Crystal; Symmetry; Case; Functional; Remark; Result; lab value
perovskite KNiF3; Pm-3m; +0.8% biaxial strain in the (001) plane; GGA-PBEsol; "doubtful; without LO-TO splitting"; top zone-centre optical mode 478 cm-1; unstrained KNiF3 (Pm-3m): highest zone-centre phonon = 448 cm⁻¹ (at room temperature, by infrared reflectivity)
Fe2Cu2InAl; P-6m2; under 10 GPa pressure; GGA-PBEsol; -; calculated energy band gap 0.00 eV; -
Mg8S7Se; P3m1; -; GGA-PBE; doubtful: it includes the strain energy of another functional's geometry; enthalpy of formation -1.36 eV/atom; -
Cd3In; Immm; -1.6% [100] uniaxial strain; GGA-PBEsol; -; "density of states N(E) averaged over approximately E_F ± 0.2 eV 0.320 states/eV per atom; mean Fermi speed 12.45 10⁵ m/s; axial stress under uniaxial loading (tensile positive) -1.887 GPa"; -
Ba3SrTe4; Pm-3m; -; GGA-PBEsol; -; "lowest optical-branch frequency at the BZ center (negative for an imaginary mode) 40.16 cm-1; average electronic part of the relative permittivity 6.258; mean long-wavelength refractive index 2.502; n_e − n_o 0.000"; -
LaAgTi2O6; P4/mmm; -; GGA-PBE; -; "single-crystal elastic constant C33 298.6 GPa; single-crystal elastic constant C44 65.21 GPa; Hill-averaged Poisson ratio 0.310; longitudinal wave velocity of the polycrystalline aggregate 6.904 km/s; transverse sound velocity v_t of the polycrystalline aggregate 3.621 km/s; Debye temperature Θ_D from the average sound velocity 527.0 K"; -
cubic Rb2KInF6; -; -; mBJ; -; harmonic average of the effective mass of holes over crystal directions 3.000 m0; -
Y2InGaO6; P-6m2; under 12 GPa pressure; GGA-PBEsol; -; volume per atom 12.3 Å³ per atom; -
hexagonal tungsten mononitride; P-6m2; -; GGA-PBE; -; "mass per unit volume 15.83 g/cc; avg. NN distance r_NN 2.205 Å; lattice parameter a 2.869 Å; c 2.911 Å; avg. NN distance at the N site (6 neighbors) 2.205 Å"; density = 15940 kg/m³ (hexagonal), a = 2.893, c = 2.826 Å (hexagonal, WC type (Bh), possibly oxygen-containing)
CoCuAl; F-43m; -; PET-OMat-S (machine-learned potential); -; "longitudinal wave velocity of the polycrystalline aggregate 4.614 km/s; transverse sound velocity v_t of the polycrystalline aggregate 0.799 km/s; Debye temperature Θ_D from the average sound velocity 112.7 K"; -
Mo2S3Se; P3m1; +0.5% [1-100] uniaxial strain; PBE+D3(BJ); -; "strain energy 0.247 meV/atom; axial stress under uniaxial loading (tensile positive) 1.022 GPa"; -
SmOCl; P4/nmm; -; GGA-PBEsol; -; "density of states N(E) averaged over approximately E_F ± 0.2 eV 2.390 states/eV per atom; spin polarisation of the electronic states near the Fermi level 100 %; highest spin magnetic moment among all atomic sites 4.971 Bohr magnetons"; -